Simulation summary

Formula; Symmetry; Case; experimental value; Theory; Remark; Result
RbCrSe2; R3m; -; -; HSE06; -; "cell parameter a 3.851 angstrom; c-axis length 23.25 angstrom; theoretical density 4.928 g/cm3; mean nearest-neighbor separation 2.781 angstrom; Rb–neighbour distance averaged over the 6 closest atoms 3.382 angstrom"
ordered HfPtS1.5Se2.5; -; atomically thin sheet; -; r2SCAN; -; "cell parameter a 7.360 angstrom; b 12.23 angstrom; vertical distance between the top and bottom atoms 3.190 angstrom"
Fe2IrRh3Pt3; Cm; -; -; MACE-MPA-0 (machine-learned potential); not the ground state; E_form -0.08 eV per atom
Sr2Ca6Ir; Fm-3m; (111) surface, 19.5 Å film; -; PBEsol; -; work function Φ 2.75 eV
W2Mo2STe7; P3m1; neutral Te vacancy (site 6 of 7), 36-atom cell; -; r2SCAN; -; theoretical energy separation between the highest filled and lowest empty states 0.087 eV
Ba2Pd2LiAgZn2; Pm; -; -; r2SCAN; -; average volume per atom 24.7 Å³/atom
Al2GeTe; I-42d; -; -; HSE06; -; "theoretical largest spacing between adjacent energy levels near the Fermi level 1.661 eV; theoretical energy separation between the highest filled and lowest empty states 1.661 eV"
InGa4AlAs5N; P3; -; -; r2SCAN; -; "theoretical density 5.294 g/cm3; mean nearest-neighbor separation 2.256 angstrom; cell parameter a 6.775 angstrom; c-axis length 6.386 angstrom; N–neighbour distance averaged over the 4 closest atoms 2.014 angstrom; As–neighbour distance averaged over the 4 closest atoms 2.492 angstrom"
CuFeSb; -; (100) film, about 8 Å thick; -; PBEsol; -; "cell parameter a 3.846 angstrom; b 6.200 angstrom; mean nearest-neighbor separation 2.510 angstrom; vertical distance between the top and bottom atoms 6.183 angstrom"
Y3RhIn2Al3; P31m; -; -; r2SCAN; -; density of states within about 0.4 eV of the Fermi energy 0.381 states/eV per atom
CoNi4Ag3; Cmmm; -; -; N12; doubtful: the cell and its end members may not have kept one structure; enthalpy of mixing ΔH_mix from the Cmmm end members Ni5Ag3 and Co5Ag3 -4.348 meV per atom
Mo3Ge2Si4; I4/mmm; -; -; HSE06; -; E_form -0.41 eV per atom
TiSn4S10; P-3m1; neutral Ti interstitial, 45-atom cell, from the pure elements; -; GAM; doubtful: it includes the strain energy of another functional's geometry; defect formation energy -0.19 eV
delafossite copper indium oxide; -; W incorporated on the Cu sublattice, substitution level 1/7; -; HSE06; doubtful: it includes the strain energy of another functional's geometry; substitutional energy 4.01 eV
MgYCo4; F-43m; -; ordered moment 1 μB (for Co, spontaneous magnetization per Co atom); r2SCAN; -; "density of states within about 0.4 eV of the Fermi energy 0.907 states/eV per atom; spin polarisation of the electronic states near the Fermi level -59.25 %; maximum spin magnetic moment on a single atom 1.650 μB"
Ca2Ru3O8; C2/m; -; -; PBEsol; -; "density of states within about 0.4 eV of the Fermi energy 0.624 states/eV per atom; spin polarisation of the electronic states near the Fermi level -13.60 %; maximum spin magnetic moment on a single atom 0.329 μB"